Computed values

Task: estimate the DFT-LDA result for monoclinic Mg48Si34O147H62 (space group Pm, No. 6).
Answer: elastic stiffness c33 181 GPa, elastic stiffness c44 68.2 GPa and elastic stiffness c66 21.3 GPa

Task: estimate the r²SCAN+D4 result for B3 aluminum phosphide.
Answer: elastic stiffness c33 139 GPa, elastic stiffness c44 67.2 GPa and elastic stiffness c66 67.2 GPa

Measurements on AuTm (Pm-3m) find a = 3.516 Å (CsCl type, 298 K).
Task: estimate the PBE+D3 result for CsCl-type AuTm.
Answer: unit-cell parameter a 3.507 Å

Q: What does r²SCANh give for blue gold (In2Au)?
A: The elastic stiffness c33 is 94.4 GPa, the elastic stiffness c44 is 25.2 GPa and the elastic stiffness c66 is 25.2 GPa.

As measured, RhHo (Pm-3m) has a formation enthalpy of -0.904 eV/atom (298 K, high temperature calorimetry).
Task: estimate the LAK result for B2 RhHo.
Answer: E_form -0.9 eV per atom

Q: What does PBE0 give for trigonal Bi2Mg2Ca (space group P-3m1, No. 164)?
A: The calculated direct band gap is 1.58 eV.

Task: estimate the LAK result for skutterudite Ru4LaP12.
Answer: net spin moment 0.0 μ_B/atom

Task: estimate the r²SCAN, corrected for spin-orbit coupling result for Ba2CuTeO6 (space group C2/m).
Answer: E_form -2.0 eV per atom

When CePO4 (P21/c) is measured, the volume is 12.48 Å³/atom (diffraction).
Q: What does r²SCAN0 give for CePO4 (space group P21/c)?
A: The mean atomic volume is 12 Å3/atom.

As measured, HfC (Fm-3m) has a C44 of 180 GPa.
Q: What does SCAN give for rock salt hafnium carbide (space group Fm-3m, No. 225)?
A: The elastic stiffness c33 is 539 GPa, the elastic stiffness c44 is 182 GPa and the elastic stiffness c66 is 182 GPa.

Task: estimate the rev-vdW-DF2 result for CsLaP4O12 (space group P21).
Answer: E_form -2.5 eV per atom

When CsNO3 (P31) is measured, a = 10.95, c = 7.716 Å (II (trigonal), 298 K).
Q: What does LAK give for cesium nitrate-II?
A: The unit-cell parameter a is 10.787 Å and the c is 7.640 Å.

Q: What does rev-vdW-DF2 give for half-Heusler PdErSb?
A: The incompressibility is 97 GPa.

Measurements on EuK2GeSe5 (P21/c) find a band gap of 1.84 eV (monoclinic).
Q: What does B3LYP give for monoclinic EuK2GeSe5 (space group P2_1/c, No. 14) (structure from r2SCAN with the rVV10 vdW correction)?
A: The calculated direct band gap is 1.80 eV.

Experimentally, CsDyCdSe3 (Cmcm) has a = 4.242, b = 15.827, c = 11.083 Å (153 K, diffraction, on the paper's own axes).
Task: estimate the vdW-DF2 result for CsDyCdSe3 (space group Cmcm).
Answer: unit-cell parameter a 4.402 Å, lattice parameter b 16.373 Å and c 11.484 Å

Experiment gives In2Li2SiSe6 (Cc) a band gap of 2.54 eV (powder).
Task: estimate the rVV10 result for monoclinic In2Li2SiSe6 (space group Cc, No. 9).
Answer: calculated band gap E_g 1.2 eV

Q: What does PBE+D3 give for CrLiGe2O6 pyroxene?
A: The E_form is -1.8 eV per atom.

Q: What does SCAN give for BaV6O11 (space group P63/mmc)?
A: The E_form is -2.8 eV per atom.

Task: estimate the GGA-PBEsol result for rock salt iron(II) oxide.
Answer: calculated band gap E_g 0.0 eV

When PtCe (Cmcm) is measured, the formation enthalpy is -207.6 kJ/mol (298 K, high temperature calorimetry).
Q: What does r²SCAN+D4 give for orthorhombic PtCe (space group Cmcm, No. 63)?
A: The E_form is -1.2 eV per atom.

Task: estimate the BLYP result for cubic trinickel tetrasulfide (space group Fd-3m, No. 227).
Answer: μ_spin(Ni) 0.00 μB

Q: What does r²SCANh give for MnI2 (space group P-3m1)?
A: The mean atomic volume is 36 Å3/atom.

When BaF2 (Fm-3m) is measured, the volume is 19.86 Å³/atom (diffraction).
Task: estimate the PBE0 result for cubic barium fluoride (space group Fm-3m, No. 225).
Answer: mean atomic volume 20 Å3/atom

Experimentally, Li2O (Fm-3m) has a bulk modulus of 90 GPa (anti-fluorite).
Task: estimate the r2SCAN meta-GGA result for Li2O (space group Fm-3m).
Answer: incompressibility 85 GPa

In the lab, MgO (Fm-3m) shows a volume of 9.34 Å³/atom (diffraction).
Q: What does r2SCAN meta-GGA give for periclase (magnesium oxide)?
A: The mean atomic volume is 9 Å3/atom.

In the lab, ZrCuRbS3 (Cmcm) shows a = 3.76 Å (single crystal, 293 K, single-crystal X-ray diffraction, on the paper's own axes).
Q: What does vdW-DF2 give for orthorhombic ZrCuRbS3 (space group Cmcm, No. 63)?
A: The unit-cell parameter a is 3.883 Å, the lattice parameter b is 14.896 Å and the c is 10.106 Å.

Task: estimate the r²SCAN0 result for trigonal Cu3MgO6H6Cl2 (space group P-3m1, No. 164).
Answer: μ_spin(Cu) 0.80 μB

As measured, Tl2S (anti-CdI2 type) has a formation enthalpy of -97 kJ/mol.
Q: What does r²SCAN0 give for rhombohedral thallium(I) sulfide (space group R3, No. 146)?
A: The E_form is -0.5 eV per atom.

Measurements on Dy2O3 (Ia-3) find a = 10.665 Å (cubic C-type (bixbyite)).
Task: estimate the rev-vdW-DF2 result for cubic dysprosium oxide.
Answer: unit-cell parameter a 10.613 Å

Measurements on CdSe (P63mc) find a = 6.05 Å.
Task: estimate the r²SCAN+rVV10 result for wurtzite CdSe (space group P63mc).
Answer: unit-cell parameter a 4.317 Å and c 7.041 Å

When SeCl4 (C2/c) is measured, the formation enthalpy is -189 kJ/mol (298 K).
Task: estimate the r²SCAN+D4 result for monoclinic selenium tetrachloride (space group C2/c, No. 15).
Answer: E_form -0.5 eV per atom

Experiment gives OsP2 (Pnnm) a = 5.101, b = 5.902, c = 2.918 Å (on the paper's own axes).
Q: What does r2SCAN meta-GGA give for marcasite-type osmium diphosphide (space group Pnnm, No. 58)?
A: The lattice parameter b is 5.907 Å and the c is 2.942 Å.